Computed values

Formula, Space group, Case, experiment, Method, Remark, Calculated band gap [eV]
BaPd2Si, No. 166, same cell size and shape as BaPd2Ga, -, r²SCAN, -, 0.00
TaVMo2, No. 12, -, -, AM05, -, 0.00
ordered Sn0.25Si0.25Ge0.5, No. 25, -, -, HSE, doubtful: the gap is so narrow that the bands may be crossed or inverted, 0.13
FrCsPb2F6, No. 225, under biaxial strain of -0.8% in the (111) plane, -, TPSS, -, 2.94
AtI3, No. 36, -, -, rVV10, -, 0.50
β-KrF2, -, -, -, DD-PBE0, -, 7.26
Au3AgCu2, No. 123, -, -, WC, -, 0.00
Mg2Y3Sc, No. 123, +3% [100] uniaxial strain, -, r²SCAN, -, 0.00
Ti2BiSb3, Fmm2, -, -, HISS, -, 0.00
GaAl3AsSb3, R3m, -1.5% uniaxial strain along [1-100], -, HSE, -, 0.83
Zr2CS MAX phase, No. 194, -, "band gap = 0 eV (211 MAX phase, hexagonal, metallic, no gap)", GGA-PBEsol, -, 0.00
zinc-blende CdSe, -, -1.6% [111] uniaxial strain, "unstrained CdSe (zincblende, F-43m): band gap = 1.7 eV (300 K)", DD-r2SCANH, -, 1.49
ordered Hf0.25Ti0.5Zr0.25O2, No. 44, -, -, DSH, -, 4.82
CaCo2SiSn, No. 107, -, -, GGA-PBEsol, -, 0.00
ordered Mg0.5Cd0.25Hg0.25Se, No. 121, -, -, r²SCAN, -, 1.51
ordered Cd0.5Hg0.5Se0.5Te0.5, No. 160, -, -, PBE0, -, 0.95
ordered Cd0.8Hg0.2Te, No. 160, -, "Cd0.8Hg0.2Te (alloy, F-43m): band gap = 1.05 eV (300 K, optical transmission)", HSE, -, 0.98
In2AlGaN3As, Pm, -, -, HSE, -, 0.00
Mg3CdTe4, P-43m, -, "Mg3CdTe4 (alloy, F-43m): band gap = 2.8 eV (film)", r2SCANh, -, 2.90
ordered Mg0.5Cd0.5Se0.5S0.5, No. 1, -, -, GGA-PBEsol, -, 1.42
chalcopyrite AgGaTe2, -, under biaxial strain of +1.5% in the (110) plane, "unstrained AgGaTe2 (chalcopyrite, I-42d): band gap = 1.32 eV (298 K, direct)", DD-r2SCANH, -, 1.20
YZn2AlGa, No. 22, -, -, r2SCAN+rVV10, -, 0.00
LaSAt, No. 12, -, -, DD-RSH-CAM, -, 3.61
Sc2AuAl, No. 123, -, -, AM05, -, 0.00